DFT results

Within LDA, hexagonal Pr3Ga3Ge2O10S3 (space group P-62c, hexagonal) is found to have a formation energy of -2.35 eV per atom.
Within HSE06+D3, monoclinic Rb4Ge(P2S6)2 (space group C2/c, monoclinic) is found to have a formation energy of -0.80 eV per atom.
orthorhombic PdSe2 was studied in revPBE (remark: it relaxed far from the starting structure), where its formation energy equals -0.28 eV per atom.
Be3Mn4Si3O12S (space group P-43n) was studied in HSE06, where its formation energy equals -2.57 eV per atom.
Within r2SCAN, orthorhombic BiO(IO3) (space group Pca2_1, orthorhombic) is found to have a formation energy of -0.81 eV per atom.
hexagonal HfB2 was studied in SCAN, where its formation energy equals -1.02 eV per atom. Experimentally, it has a formation enthalpy of -336.1 kJ/mol, or -1.161 eV/atom (298 K).
Within HSE06+D3, orthorhombic PdS2 (space group Pbca, orthorhombic) is found to have a formation energy of -0.38 eV per atom. Experimentally, PdS2 (Pbca) has a formation enthalpy of -78 kJ/mol (give or take 0.044, at 298 K).
Within BEEF-vdW, with its ensemble's spread, trigonal Ca(OH)2 (space group P-3m1, trigonal) is found to have a formation energy of -1.90 eV per atom. Experiment gives it a formation enthalpy of -985.8 kJ/mol (portlandite, 298 K).